At the GGA-PBEsol level, C15 LaNi2 (Fd-3m, No. 227) (remark: without LO-TO splitting) shows a highest optical phonon frequency at Γ of 232 cm-1. According to GW (G0W0 from PBE), NaCl-type CaSe (at 2 GPa) has a calculated smallest valence-to-conduction band gap at the same k-point of 4.565 eV. In experiments on CaSe (Fm-3m) at ambient pressure, the smallest direct gap is 4.9 eV (at an unstated temperature). According to GGA-PBEsol, ZrSiC2 (P3m1, No. 156) has a V/N of 13.2 Å³ per atom. According to PET-OMAD-S (machine-learned potential), Al3PAs2 (I-4m2, No. 119) (remark: without LO-TO splitting) has a highest optical phonon frequency at Γ of 419 cm-1. According to PET-OMat-S+D3(BJ) (machine-learned potential), 3C-SiC (F-43m) has a V/N of 10.3 Å³ per atom. Experiment gives SiC (F-43m) a volume of 10.35 Å³/atom (diffraction). At the DFT-LDA level, KLaS2 (R-3m, No. 166) (+4.5% biaxial strain in the (0001) plane, other dimensions held) shows a strain-induced change in total energy of 38.58 meV/atom and a half-trace of the in-plane stress tensor (compression negative) of 4.606 GPa. At the GW (G0W0 from PBE) level, ordered NaBr0.5Cl0.5 (P4/mmm, No. 123) shows a calculated band gap E_g of 7.34 eV. At the GGA-PBEsol level, Al2BP3 (P3m1, No. 156) shows a calculated band gap E_g of 0.84 eV.